Calculated properties

* orthorhombic InCr3O4Cl4 (Pmm2), free-standing 2D crystal, layer number N = 1: r²SCAN+rVV10 net magnetic moment 0.75 μB per atom
* FeB (Pnma), (001) surface, 5.9 Å film: DFT (PBEsol) net magnetic moment 0.86 μB per atom
* trigonal TiFeS2 (P-3m1): AM05 net magnetic moment 0.55 μB per atom
* hexagonal Mn3Sn(0001) surface (P63/mmc), 8.5 Å thick: DFT (PBE) net magnetic moment 1.58 μB per atom
* tetragonal Fe2CoNi (P4/mmm): PW91 net magnetic moment 1.95 μB per atom
* CoAg (R-3m), (11-20) surface, 8.0 Å film: DFT (PBEsol) net magnetic moment 0.83 μB per atom
* NiIBr, free-standing 2D crystal: DFT-LDA net magnetic moment 0.63 μB per atom
* Mo4GaSe8 (F-43m): DFT (PBEsol) net magnetic moment 0.06 μB per atom
* hexagonal FePd (P63/mmc): DFT (PBE) net magnetic moment 1.62 μB per atom [measured: Fe0.5Pd0.5 (alloy, Fm-3m): saturation moment per atom 1.586 μB]
* H4FeMnO4 (P2/m), sheet, 1 layer: DFT-LDA (remark: not the ground state) net magnetic moment 0.57 μB per atom
* Heusler Co2FeGe(110) surface (Fm-3m), 6.0 Å thick: DFT-LDA net magnetic moment 1.18 μB per atom
* cubic Co (Fd-3m): DFT (PBE) net magnetic moment 1.73 μB per atom [measured: Co (P63/mmc): saturation moment per atom 1.72 μB (single crystal, Magnetization curves down to 2.4 K)]
* tetragonal CrAu4(110) surface (I4/m), 9.3 Å thick: RPBE net magnetic moment 0.82 μB per atom
* orthorhombic VOCl (Pmmn), free-standing 2D crystal, 2-layer slab: PBE+U net magnetic moment 0.67 μB per atom
* FeCo2Ni2, film with its surfaces parallel to the (100) planes, thickness: approx. 11 Å, indexing: ordered cell, substitution: Mn for outermost Co: DFT (r2SCAN) net magnetic moment 1.88 μB per atom
* L11 NiCu: DFT-LDA net magnetic moment 0.00 μB per atom
* rhombohedral LaFeO3 (R-3c): BLYP net magnetic moment 0.61 μB per atom [measured: LaFeO3 (orthorhombic perovskite, Pnma): saturation moment per atom 0.0088 μB (single crystal, in a saturating field, weak ferromagnetic moment of canted antiferromagnet)]
* trigonal TiCr3Fe4S8 (P-3m1): RPBE (remark: not the ground state; doubtful) net magnetic moment 1.25 μB per atom
* tetragonal MnCo3(110) surface (P4/mmm), 5.9 Å thick: DFT (PBEsol) net magnetic moment 2.11 μB per atom
* orthorhombic CoNiB(110) surface (Fmmm), 3.6 Å thick: DFT (PBEsol) net magnetic moment 0.43 μB per atom
* FeCo3, film with its surfaces parallel to the (001) planes, approximately 8 Å thick, {111} in cubic notation, with copper replacing the outermost iron: rSCAN net magnetic moment 1.36 μB per atom
* rhombohedral FeCl2 (R-3m), free-standing 2D crystal, 4-layer slab: LDA (VWN) net magnetic moment 1.33 μB per atom
* CeMn2Ge2 (I4/mmm): DFT (PBEsol) net magnetic moment 0.78 μB per atom [measured: saturation moment per atom 0.62 μB (ThCr2Si2 type, powder, 4.2 K, at 20 kOe, Faraday method)]
* CoFe, film with its surfaces parallel to the (110) planes, ~8 Å thick, outermost Fe replaced by Al: DFT (PBE) net magnetic moment 1.23 μB per atom